Comparing methods with experiment: net moment

### Co2FeAl (Fm-3m)
| source | value | notes |
|---|---|---|
| DFT-r2SCAN | 1.255 μB/atom | calculated |
| DFT (LDA) | 1.209 μB/atom | calculated |
| revPBE | 1.25 μB/atom | calculated |
| DFT-PBE | 1.245 μB/atom | calculated |
| DFT-HSE06 | 1.252 μB/atom | calculated |
| lab | 1.323 μB | saturation moment per atom, L2_1 Heusler, partly disordered, SQUID magnetometry |
| lab | 1.24 μB | saturation moment per atom, Heusler |

### 1T-CrTe2
| source | value | notes |
|---|---|---|
| DFT-HSE06 | 0.888 μB/atom | calculated |
| rVV10 | 0.816 μB/atom | calculated |
| DFT-r2SCAN | 0.857 μB/atom | calculated |
| DFT-PBEsol | 0.807 μB/atom | calculated |
| DFT-PBE | 0.823 μB/atom | calculated |
| lab | 0.7 μB | saturation moment per atom, magnetisation |
| lab | 0.5667 μB | saturation moment per atom |

### EuZn2P2 (P-3m1)
| source | value | notes |
|---|---|---|
| DFT-r2SCAN | 1.4 μB/atom | calculated |
| DFT-PBE | 1.4 μB/atom | calculated |
| DFT (LDA) | 1.396 μB/atom | calculated |
| DFT-HSE06 | 1.4 μB/atom | calculated |
| DFT-PBEsol | 1.398 μB/atom | calculated |
| lab | 1.36 μB | saturation moment per atom, trigonal CaAl2Si2-type, single crystal, 2 K, SQUID magnetisation isotherm |
| lab | 1.4 μB | saturation moment per atom, trigonal anti-La2O3 (CaAl2Si2) type, single crystal, in a saturating field, magnetisation versus field |

### BaLaMn2O6 (P4/mmm)
| source | value | notes |
|---|---|---|
| r2SCAN+U | 0.7 μB/atom | calculated |
| PBE+U | 0.7 μB/atom | calculated |
| DFT-r2SCAN | 0.7 μB/atom | calculated |
| lab | 0.6 μB | saturation moment per atom, A-site ordered perovskite, tetragonal, in 5 T field, magnetization |